Task: estimate the r2SCAN+rVV10 with independent particles and HSE06's gap result for ordered Na$_{0.5}$Li$_{0.5}$BeAs (P4/nmm) (gap: HSE06, wavelength: 589, thickness: 500).
Answer: IPA optical dielectric constant 8.06

Q: What does GGA-PBE give for GdOs$_2$B$_2$ (Fddd)?
A: The magnetic moment is 1.39 μB/atom.

Q: What does HSEsol give for Cs$_3$Cu$_3$Sb$_2$ (R$\bar{3}$m)?
A: The theoretical bandgap energy is 1.88 eV.

Task: estimate the r²SCAN result for Ni$_2$Al (P6$_4$22).
Answer: volume 11.4 Å^3/atom

Q: What does r²SCAN give for VI$_3$ (vanadium triiodide) (R$\bar{3}$)?
A: The volume is 37.6 Å^3/atom.

Task: estimate the r²SCAN result for KNbS$_2$ (P$\bar{6}$m2).
Answer: volume 20.1 Å^3/atom
As measured, KNbS2 (P63/mmc) has a volume of 19.65 Å³/atom (diffraction).

Q: What does r²SCAN give for Zr2Co3CuSn2 (P-4m2)?
A: The magnetic moment is 0.38 μB/atom.

Q: What does r2SCAN+U give for Rb$_2$GeO$_3$ (C2/c)?
A: The formation energy from the elements is -1.93 eV/atom.

Task: estimate the r²SCAN result for Tm$_4$N$_2$S$_3$ (C2/m).
Answer: formation energy from the elements -2.29 eV/atom

Q: What does GGA-PBE give for BaCoO$_2$ (P3$_1$21)?
A: The formation energy from the elements is -1.68 eV/atom.

Task: estimate the HSE result for NaLaRe$_2$O$_6$ (Pmn2$_1$).
Answer: Heyd–Scuseria–Ernzerhof (HSE06) energy gap E$_g$ 2.47 eV

Q: What does GGA-PBEsol give for AlVO4 (F-43m)?
A: The magnetic moment is 0.00 μB/atom.

Q: What does r²SCAN give for LaV2OF5 (Fdd2)?
A: The maximum local magnetic moment is 2.16 μB, the saturation magnetisation μ_0M_s is 0.00 T and the E(lowest non-FM order) − E(FM) is -72 meV per magnetic atom.

Q: What does a study of an altermagnet's splitting in HSE06 (with r2SCAN+rVV10's k-mesh correction) give for α-manganese sulfate?
A: The HSE06-calculated average altermagnetic (AM) splitting of opposite-spin bands is 0.010 eV.

Q: What does r2SCAN+rVV10 give for KNa$_2$PS$_4$ (I$\bar{4}$2m)?
A: The magnetic moment is 0.00 μB/atom.

Task: estimate the r²SCAN result for GdTa$_2$Ge$_2$ (P4/mmm).
Answer: maximum local magnetic moment 7.11 μB, saturation magnetisation μ_0M_s 0.85 T, absolute spin polarisation at the Fermi level 3 % and E(lowest non-FM order) − E(FM) 1 meV per magnetic atom

Task: estimate the PBE+U result for KFe$_3$O$_5$ (R32).
Answer: mass per unit volume 4.37 g/cc

Q: What does r²SCAN give for La$_2$AsH$_3$ (P$\bar{3}$m1)?
A: The mass per unit volume is 5.82 g/cc and the E$_{coh}$ is 4.05 eV/atom.

Task: estimate the r²SCAN result for Mn3Ag3SbAs2 (P-62m).
Answer: volume 18.9 Å^3/atom

Q: What does r2SCAN+rVV10 give for NaFeN (P4/nmm)?
A: The formation energy from the elements is -0.05 eV/atom.

Q: What does HSE give for InF (indium monofluoride) (Fddd)?
A: The theoretical bandgap energy is 1.10 eV.

Q: What does r2SCAN+U give for Sr$_2$Ni$_3$Te$_2$O$_{12}$ (C2)?
A: The maximum local magnetic moment is 1.68 μB, the saturation magnetisation μ_0M_s is 0.00 T and the E(lowest non-FM order) − E(FM) is -3 meV per magnetic atom.

Q: What does GGA-PBE give for Lu$_2$HfO$_4$S (R$\bar{3}$m)?
A: The theoretical bandgap energy is 3.55 eV.

Task: estimate the r²SCAN result for Li$_2$Mn$_3$O$_2$Se$_2$ (P2$_1$/m).
Answer: maximum local magnetic moment 3.92 μB, saturation magnetisation μ_0M_s 0.00 T and E(lowest non-FM order) − E(FM) -216.7 meV per magnetic atom

Task: estimate the HSE result for CrZrF$_6$ (I4/mmm).
Answer: theoretical minimum direct energy gap 3.77 eV

Q: What does r2SCAN+D4 give for C$_5$H$_4$OS$_2$ (P2$_1$)?
A: The formation energy from the elements is -0.03 eV/atom.

Q: What does HSEsol give for Cs2Rb2ZnP2 (R-3m)?
A: The volume is 39.5 Å^3/atom.

Q: What does r2SCAN+U+rVV10 give for RbCrI3 (P-1)?
A: The theoretical minimum direct energy gap is 1.50 eV.

Task: estimate the r²SCAN result for LiBa$_2$OsO$_6$ (Fm$\bar{3}$m).
Answer: theoretical bandgap energy 0.00 eV

Q: What does DD-RSH-CAM with spin-orbit coupling give for LiGeCl$_3$ (P6$_3$)?
A: The theoretical bandgap energy is 5.00 eV.

Task: estimate the harmonic phonons (PBEsol, with r2SCAN's Born charges) result for Rb$_2$TlIn$_2$ (I4/mmm).
Answer: PBEsol frequency of the lowest zone-center optical mode (imaginary given as negative) 11 cm^-1, PBEsol maximum zone-center phonon frequency without the nonanalytic term 198 cm^-1, PBEsol-calculated frequency of the lowest-lying cell-doubling phonon (negative for an unstable mode) 6 cm^-1, most negative phonon frequency (PBEsol, 0 if no imaginary modes) 0 cm^-1, ω$_{max}$ (PBEsol phonons) 198 cm^-1 and PBEsol mean phonon frequency ⟨ω⟩ 68 cm^-1

Q: What does r2SCAN+U give for LiMnVO4 (I212121)?
A: The mass per unit volume is 3.38 g/cc and the E$_{compound}$ − E$_{competing}$ phases is 34 meV/atom.